Calculated properties

formula & space group & case & method & remark & result & experiment \\
\hline
Ta$_{2}$W$_{3}$Mo$_{4}$ & P$\bar{3}$m1 & - & DFT-r2SCAN & - & density of states within about 0.2 eV of the Fermi level 0.386 states/eV per atom & - \\
In3AuAl3Ge2 & P-62m & - & DFT-r2SCAN & - & bulk modulus 72 GPa & - \\
Ni3Co & P63/mmc & -1.2% biaxial strain in the (0001) plane & PET-OMat-S (machine-learned potential) & - & energy relative to the unstrained cell 4.104 meV/atom; mean in-plane stress, positive in tension -5.184 GPa & - \\
K2Sn4SeS7 & P1 & +3% biaxial strain in the (010) plane & EV93 & doubtful & hole mass (harmonic mean over directions) 3.240 m_e & - \\
PdAg & P2$_{1}$/m & on the lattice of AuAg & DFT-PBEsol & - & transverse speed of sound in a polycrystal 1.777 km/s; elastic Debye temperature 232.1 K & - \\
AgAuBr4 & C2/m & - & SOGGA11 & doubtful: it includes the strain energy of another functional's geometry & formation energy -0.05 eV/atom & - \\
MnFeAu$_{4}$Ga$_{2}$ & P4/mmm & on the lattice of MnFePt4Ga2 & DFT-PBEsol & - & mean distance to the nearest neighbour 2.676 Å; mean distance from the Au site to its 12 nearest neighbours 2.714 Å & - \\
Ga$_{3}$PAs$_{2}$ & C2/c & - & DFT-r2SCAN & doubtful: it includes the strain energy of another functional's geometry & formation energy -0.03 eV/atom & - \\
Fe2CoGe & F-43m & - & DFT-PBEsol & - & net magnetic moment 1.26 μB/atom & saturation moment per atom = 1.25 μB (polycrystal, 5 K, SQUID magnetometry at 5 T) \\
Co$_{2}$AlSn$_{2}$ & P$\bar{3}$m1 & +2% biaxial strain in the (10-10) plane & DFT-r2SCAN & - & lattice constant c 5.332 Å; density 7.831 g/cm³; mean distance to the nearest neighbour 2.530 Å; shortest distance from Sn to its first shell of neighbours 2.576 Å; longest distance from Sn to its first shell of neighbours 3.032 Å; strain normal to the (10-10) plane -1.482 % & - \\
LaAgO$_{3}$ & Ama2 & - & optB88-vdW & - & hole mass (harmonic mean over directions) 2.579 m_e & - \\
scheelite-type YVO$_{4}$ & I4$_{1}$/a & - & DFT-HSE06 & doubtful & mean electron effective mass 2.91 m_e & - \\